With HSE06, we obtain for ordered CuS0.25Te0.75 (space group #99) (on the lattice of Fe4STe3) a calculated E_g of 0.00 eV.
When GdF3 (Pnma) is measured, the band gap is 11.0 eV (film). Calculations on GdF3 (space group #176) with HSE06 yield a calculated E_g of 9.95 eV.
With HSE06, we obtain for GeSi6C3 (space group R3m) a calculated E_g of 0.00 eV.
With vdW-DF, we obtain for Co2CuAl4 (space group #166) a calculated E_g of 0.00 eV.
Calculations on PbGeSeO6 (space group #149) with HSE06 yield a calculated E_g of 3.37 eV.
With PBEsol, we obtain for V4Pt3Co (space group #123) a calculated E_g of 0.00 eV.
Calculations on TiMoAlC (space group #164) with LDA yield a calculated E_g of 0.00 eV.
Calculations on CaNi2Ga (space group #194) (on the lattice of LaNi2Ga) with r2SCAN yield a calculated E_g of 0.00 eV.
With HSE06, we obtain for cubic BaNbO3 (at 12 GPa) a calculated E_g of 0.00 eV.
Calculations on ordered LiO4I0.5Br0.5 (space group #119) with PBEsol yield a calculated E_g of 2.20 eV.
Calculations on VSe2 (space group #166) (on the lattice of SnSe2) with SCAN+rVV10 yield a calculated E_g of 0.00 eV.
Measurements on Ar (Fm-3m) at ambient pressure find a band gap of 14.15 eV. Calculations on fcc Ar (space group Fm-3m) (at 3 GPa) with SCAN yield a calculated E_g of 9.90 eV.
With HSE06+D3, we obtain for YGaO3 (space group #99) a calculated E_g of 4.69 eV.
Experiment gives SrCl2 (Fm-3m) a band gap of 7.5 eV (Cl K and L2). Calculations on SrCl2 (space group #166) with r²SCAN+D3(BJ) yield a calculated E_g of 5.78 eV.
In the lab, unstrained LiIO3 (P63) shows an optical gap of 4.0 eV (single crystal, approximate one-photon absorption edge). Calculations on hexagonal LiIO3 (+2% uniaxial strain along [0001]) with HSE06@PBE yield a calculated E_g of 4.64 eV.
With HSE06+D3(BJ), we obtain for Ga2SSe2 (space group #164) a calculated E_g of 0.47 eV.
Calculations on Mg4CuGa (space group #97) (+1.6% biaxial strain in the (110) plane) with HSE06 yield a calculated E_g of 0.00 eV.
With HSE06+D3(BJ), we obtain for C8H5NiS5 (space group #4) (at 1.5 GPa) a calculated E_g of 1.09 eV.
With HSE06, we obtain for Ti2MnFeIr2Al2 (space group #115) (on the lattice of Hf2MnFeIr2Al2) a calculated E_g of 0.00 eV.
With BEEF-vdW, we obtain for Ba2GeSe4 (space group #11) (+2% biaxial strain in the (100) plane) a calculated E_g of 1.65 eV.
With PBEsol, we obtain for Ag2MgI4 (space group Cmmm) a calculated E_g of 0.35 eV.
With HSE06, we obtain for Sr2Ca2Bi2Se (space group #139) a calculated E_g of 0.88 eV.
With HSE06, we obtain for ZnLuAlTe4 (space group #82) a calculated E_g of 2.57 eV.
Calculations on Pd4SnSb (space group #99) with HSE06 yield a calculated E_g of 0.00 eV.
With HSE06, we obtain for HfTi3MoTe10 (space group #156) a calculated E_g of 0.00 eV.
With rVV10, we obtain for TiScBr6 (space group #148) (on the lattice of TiGaBr6) a calculated E_g of 0.00 eV.
With PBEsol, we obtain for SrCuSe2 (space group #123) a calculated E_g of 0.00 eV.
Calculations on C9H8INO2S (space group P-1) with r²SCAN50+SOC yield a calculated E_g of 6.05 eV.
With LDA, we obtain for KLiZn3O4 (space group #8) (+1.5% biaxial strain in the (001) plane) a calculated E_g of 1.74 eV.
Calculations on La2Ir5PtCd (space group #8) (at 10 GPa) with r2SCAN yield a calculated E_g of 0.00 eV.
Calculations on ordered Rb0.5K0.5HI2 (space group #97) (I422 order with 33% unlike pairs) with DD-RSH-CAM yield a calculated E_g of 5.90 eV.
In experiments on Li2GeO3 (Cmc21), the optical gap is 6.0 eV. With HSE06@PBE, we obtain for Li2GeO3 (space group Cmc21) a calculated E_g of 5.56 eV.